r2SCAN run on K2Au (Fm-3m, cubic) finished: density = 3.66 g/cm³, cohesive energy = 1.89 eV/atom, states at Fermi level = 0.567 per eV per atom
PBEsol, with HSE06's band energies run on CdI2-type SnSe2, carriers: holes finished: acoustic phonons' share of the holes' resistance, to the nearest 5% = 20 %, holes' density-of-states mass on HSE06's bands = 3.27 mₑ
phonons at Γ and the response to a field (r2SCAN+rVV10) run on PbSn2GeTe4 (Cm, monoclinic), temperature: 600, bands: hse06, carriers: electrons, doping: 19 finished: static permittivity, as AMSET was given it = 166.6, polar phonon's effective energy = 16 meV
r2SCAN+U run on FeScF5 (C2/c, monoclinic) finished: density = 3.46 g/cm³, energy above competing phases = 37 meV/atom
r2SCANh run on ZnBe4(CN2)5 (C2) finished: volume = 10.0 Å³/atom
Boltzmann equation in PET-MAD, on a structure that the potential relaxed and DFT didn't run on Lu5Y5Ni4Pt4Cu2Pb2Sb8 (I-4, tetragonal), temperature: 300 finished: share of the lattice thermal conductivity that is tunnelling between modes at 300 K by the Boltzmann equation in a learned potential = 16.00 %, share of the heat-carrying phonons' scattering that is by four-phonon collisions at 300 K by the Boltzmann equation in a learned potential = 3.0 %, free path beyond which half of the heat is carried at 300 K by the Boltzmann equation in a learned potential = 67.9 nm, lattice thermal conductivity along a at 300 K by the Boltzmann equation in a learned potential = 1.71 W/(m K), lattice thermal conductivity along b at 300 K by the Boltzmann equation in a learned potential = 1.71 W/(m K), lattice thermal conductivity along c at 300 K by the Boltzmann equation in a learned potential = 1.88 W/(m K)
r2SCAN run on RbSrBiO3 (P213, cubic) finished: volume = 22.4 Å³/atom
PBEsol run on Ti3Re6Al (Amm2, orthorhombic) finished: net moment = 0.00 μB/atom
r2SCAN run on Y7ZrW4N16(12-1) surface (Pm, monoclinic) finished: surface energy = 1.29 J/m2
r2SCAN with independent particles and HSE06's gap, at 589 nm run on In2TaNbO6 (R3) finished: birefringence at 589 nm, if that lies below the direct gap = 0.024, refractive index at 589 nm, if that lies below the direct gap = 2.33
HSE06 run on SrCaO2 (R-3m, rhombohedral) finished: calculated least direct gap = 5.19 eV
r2SCAN run on Al3SiCN3 (Pmn21, orthorhombic) finished: bulk modulus = 210 GPa
r2SCAN run on TaVW5Re (R3m, rhombohedral) finished: volume = 15.6 Å³/atom
r2SCAN run on CsHo2Te3 (P-3m1) finished: energy of formation = -1.59 eV/atom
r2SCAN+rVV10 run on MgCd2GeTe2Se2 (P3m1, trigonal) finished: calculated least direct gap = 0.72 eV
r2SCAN run on Sc2TcCu (Pmma, orthorhombic) finished: bulk modulus = 105 GPa
r2SCAN+rVV10 run on HgPo (Pnnm, orthorhombic) finished: volume = 35.5 Å³/atom; vs experimental value: HgPo (Fm-3m): volume 30.52 Å³/atom (diffraction)
r2SCAN run on SmWO3N (P-1) finished: bulk modulus = 133 GPa
Boltzmann equation in r2SCAN run on Y2VO4(PO4) (I-4m2, tetragonal), temperature: 300 finished: mean lattice thermal conductivity in r2SCAN at 300 K = 9.1 W/(m K), lattice thermal conductivity in its worst direction at 300 K by the Boltzmann equation in r2SCAN = 7.91 W/(m K), ratio of the best direction's lattice thermal conductivity to the worst's at 300 K by the Boltzmann equation in r2SCAN = 1.44, mean width of the phonons, as a share of their frequency, at 300 K by the Boltzmann equation in r2SCAN = 1.32 %, share of the lattice thermal conductivity that is tunnelling between modes at 300 K by the Boltzmann equation in r2SCAN = 4.23 %
r2SCAN's bands fitted to HSE06's (with spin-orbit coupling) run on In3AsS3 (Cm, monoclinic) finished: band gap of the bands used, in HSE06 with spin-orbit coupling = 1.25 eV
HSE06 run on In2AsP (Cmmm, orthorhombic) finished: calculated band gap = 1.05 eV
r2SCAN run on NaAl4W3Re4O27 (Pmc21) finished: energy of formation = -2.31 eV/atom
HSE06 run on In2S15 (R3, rhombohedral) finished: volume = 30.9 Å³/atom
r2SCAN+rVV10 run on Hf3Bi (P42/n) finished: calculated band gap = 0.00 eV
r2SCAN run on Li3CaY12O12N4 (Im-3m, cubic) finished: volume = 13.4 Å³/atom
r2SCAN run on Si3Te5Se (P21/c) finished: energy of formation = -0.17 eV/atom
an optimally tuned hybrid (PBE-based, with a spin-orbit correction) run on Ag2ZnSiO4 (Pc) finished: calculated excess of the least direct gap over the band gap, by the optimally tuned hybrid = 0.10 eV
r2SCAN+rVV10 run on BS(0001) surface (P63/mmc, hexagonal) finished: ionization energy = 5.83 eV
r2SCAN run on Sr2Ga2O5 (Pbca), (001) surface finished: surface energy = 1.15 J/m2
r2SCAN run on CoBO3 (P-31c) finished: density = 4.98 g/cm³, energy above competing phases = 87 meV/atom, cohesive energy = 5.74 eV/atom
r2SCAN+rVV10 run on ScOBr (Pmmn, orthorhombic) finished: net moment = 0.00 μB/atom
the free ion's multiplets run on NdTe (Fm-3m) finished: free f ion's effective moment at 300 K = 3.7 μB